Calculated properties

At the PBEsol level, the (10-10) surface of MgAg [R-3m] (6.1 Å film) (remark: doubtful) shows a density of states within about 0.2 eV of the Fermi level of 0.440 states/eV per atom.
At the HSE06 level, a sheet of ScGe2SbSe5 [P3m1] (1 layer) (remark: doubtful) shows an ionization potential of 5.15 eV.
According to r²SCAN, LiPd₇ [Fm3̄m, no. 225] has a lattice constant a of 7.766 Å.
At the r²SCAN level, ordered TiSi₀.₅Ge₀.₅ [Pmn2₁, no. 31] shows a density of states within about 0.2 eV of the Fermi level of 0.282 states/eV per atom.
According to PBE0@PBE, the (0001) surface plane of Y₂O₃ (yttrium sesquioxide) [R3̄c, no. 167] (10.0-Å-thick slab) has a calculated smallest direct gap of 4.697 eV. When bulk Y2O3 (Ia-3) is measured, the band gap is 5.6 eV (approximate).
At the HSE06 level, a C-on-N substitution (next to 1 Al and 3 Ga) in InGaAlN₃ [P3m1, no. 156] (5.56% C substitution) (remark: doubtful: the k-mesh, or the interpolation on it, may be too coarse) shows a calculated widest gap near the Fermi level of 1.663 eV, a net spin moment of the cell of 0.000 μB and a largest spin moment on one atom of 0.069 μB.
At the PET-OMat-S (machine-learned potential) level, lonsdaleite (C) [P63/mmc] shows a volume of 5.7 Å³/atom. In experiments on it, the volume is 5.66 Å³/atom (diffraction).
According to r2SCAN+rVV10, HfS2 [C2/m] has a calculated band gap of 1.14 eV. Measurements on HfS2 (P-3m1) find a band gap of 1.96 eV.
At the r²SCAN level, the (112̄0) surface plane of ScCu₂N₂Cl [P6̄m2, no. 187] (6.3-Å-thick slab) shows a surface energy of 0.59 J/m2.
According to LDA, the (110) surface plane of alpha-tungsten silicide (13.6-Å-thick slab) has a work function of 4.44 eV. In the lab, WSi2 (I4/mmm) shows a work function of 4.7 eV (300 K).
According to PBE+D3, the neutral Cd self-interstitial in Cd₃SSeTe [P3m1, no. 156] (pure-element reservoirs, 24-atom supercell) (remark: doubtful: it includes the strain energy of another functional's geometry) has a formation energy of 1.73 eV.
At the LDA level, In2AlGaTe4 [P3m1] shows a calculated band gap of 0.35 eV.
According to LDA, β-gallium sesquioxide (remark: doubtful: it includes the strain energy of another functional's geometry) has a formation energy of -2.22 eV/atom. Measurements on it find a formation enthalpy of -1089 kJ/mol (298 K, Kubaschewski thermochemical tables).
At the r2SCAN+rVV10 level, the (010) surface plane of ordered In₀.₇₅Ga₀.₂₅P [Cm, no. 8] (4.1-Å-thick slab) shows an ionization potential of 5.67 eV.
At the r2SCAN+rVV10 level, TiAl2 [I41/amd] shows a calculated band gap of 0.00 eV.
At the BLYP level, the (110) surface plane of zinc-blende aluminium arsenide (12.2-Å-thick slab) shows an ionization potential of 5.12 eV. Experimentally, AlAs (F-43m) has an ionisation energy of 6 eV.
According to PBE, the (100) surface plane of ordered NiGe₀.₅Si₀.₅ [Pmn2₁, no. 31] (5.0-Å-thick slab) has a density of states within about 0.2 eV of the Fermi level of 0.450 states/eV per atom.
According to PBEsol, the (11-20) surface of InBNSb [R3m] (9.0 Å film) has a work function of 4.44 eV.
At the r²SCAN level, the (010) surface plane of SrPb [Cmcm, no. 63] (6.2-Å-thick slab) shows a work function of 2.17 eV.
At the PBE level, the (010) surface plane of CoNiGeSi [P2₁/m, no. 11] (8.1-Å-thick slab) shows a work function of 4.57 eV.
At the r²SCAN level, As substituting for S (site 3 of 3) in Mg8S3Se5 [R3m] (11.1% As) shows a net spin moment of the cell of 1 μB and a largest spin moment on one atom of 0.335 μB.
At the PBEsol level, the (001) surface plane of ZrAs₂ (zirconium diarsenide) [Pnma, no. 62] (13.5-Å-thick slab) shows a surface energy of 1.48 J/m2.
According to PBE, the (100) surface of RuCoSi2 [P21] (4.6 Å film) has a work function of 4.59 eV.
At the rev-vdW-DF2 level, Na₄H₃F [Pm3̄m, no. 221] shows a volume of 13.2 Å³/atom.